Computed values

Crystal  Space group  System  experiment  Method  Remark  Result
GeBiTe2  P2/m  (110) surface, 6.2 Å film  -  PBEsol  doubtful  DOS within ~0.2 eV of EF 0.213 states/eV per atom
osmium diantimonide  -  thin (100)-oriented layer, ~9 Å thick, outermost Sb replaced by Bi  -  r²SCAN  -  DOS within ~0.2 eV of EF 0.608 states/eV per atom
rocksalt titanium nitride  -  (001) face, slab thickness = 8.3 Å  TiN (Fm-3m): work function 3.74 eV (approximate value)  rev-vdW-DF2  -  vacuum work function 2.99 eV
ordered Ta0.5Nb0.5Te4  P422, no. 89  (100) face, slab thickness = 6.6 Å  -  RPBE  -  vacuum work function 4.47 eV
MoSeTe  P6_3mc, no. 186  two-dimensional (2D) nanosheet, 1-layer slab  -  HSEsol  -  computed band gap 1.87 eV
La2SrP2Cl2  Cc, no. 9  neutral V_{La} (site 2 of 2), 28-atom simulation cell  -  PBEsol  doubtful  total spin magnetic moment of the cell 0.436 μB; maximum local spin moment 0.040 μB
PtSeTe  P3m1  (11-20) surface, 3.9 Å film  -  PBE  doubtful: it includes the strain energy of another functional's geometry  surface energy γ 0.56 J m-2
Ge2Si  P3m1, no. 156  neutral V_{Si} (site 2 of 2), +4.5% biaxial strain in the (0001) plane (cubic {111}), 24-atom supercell, Ge-rich conditions  -  PET-OMAD-S (machine-learned potential)  -  formation energy E_f 2.56 eV
FeCo  Cmmm, no. 65  (010) face, slab thickness = 8.0 Å  -  PBE  -  DOS within ~0.2 eV of EF 1.054 states/eV per atom; spin polarization ratio near the Fermi energy -69.89 %; maximum local spin moment 2.750 μB
ordered TaMoS0.5Se3.5  P3m1, no. 156  neutral V_{Mo} (site 2 of 2), 36-atom simulation cell  -  r2SCAN+D3(BJ)  -  mean radial displacement of the defect's first coordination shell (positive outward) 0.057 Å; maximum displacement of a host atom from its unrelaxed position 0.094 Å
Te5Se  P2, no. 3  (100) face, slab thickness = 11.6 Å  -  PBE  -  electron affinity χ 4.65 eV
PdPtSi  I-4m2, no. 119  Ni_{Pt}, doped at 1 in 8, biaxially strained by +3% in the (001) plane  -  PBEsol  -  a-axis lattice constant 4.125 Å; unit cell dimension c 5.464 Å; average distance from the dopant site to its 10 nearest neighbors 2.670 Å; change in average atomic volume -0.640 %
AlBNAs  R3m, no. 160  (11-20) face, slab thickness = 8.1 Å  -  PBEsol  -  IP 4.87 eV
CoFeMn  I4mm, no. 107  (100) face, slab thickness = 4.2 Å  -  r²SCAN  -  net spin moment 2.83 μB/atom
ordered Mg0.2Zn0.8S0.2Se0.8  R3m, no. 160  (11-20) face, slab thickness = 6.1 Å  -  PBE  -  electron affinity χ 3.68 eV
ordered Si0.5Ge0.5  C2/c, no. 15  (100) face, H-passivated thin film, t = 9.6 Å  -  PBEsol  -  electron affinity χ 3.59 eV
AlOCl  Pmmn  sheet, 2 layers  -  PBE+D3  -  IP 7.85 eV
ordered HfSe0.25S0.75Te  P3m1, no. 156  two-dimensional (2D) nanosheet, 2 monolayers  -  PBE+D3(BJ)  -  DOS within ~0.2 eV of EF 0.182 states/eV per atom
L12 Cu3Ag  Pm-3m  -  -  PBEsol  -  computed band gap 0.00 eV
BiRh2  Fm-3m, no. 225  neutral Rh_{i}, 24-atom simulation cell  -  SCAN  -  DOS within ~0.4 eV of EF 0.488 states/eV per atom
ZrPbS3  Pnma, no. 62  -  volume 23.63 Å³/atom (diffraction)  PET-OMAD-S+D3(BJ) (machine-learned potential)  -  cell volume per atom 21.4 Å³ per atom
ZnCd2S2Se  I-4m2, no. 119  (100) face, slab thickness = 4.1 Å  -  PBEsol+D3  -  IP 5.71 eV
ordered Ga0.5Al0.5As0.5Sb0.5  R3m, no. 160  (11-20) face, slab thickness = 8.3 Å  -  PBE0@PBE  -  computed band gap 1.99 eV
zinc-blende GaP  F-43m  (110) surface, 9.7 Å film  surface energy 0.94 J/m² ((110) face, fracture energy, fracture experiments)  WC  -  surface energy γ 0.87 J m-2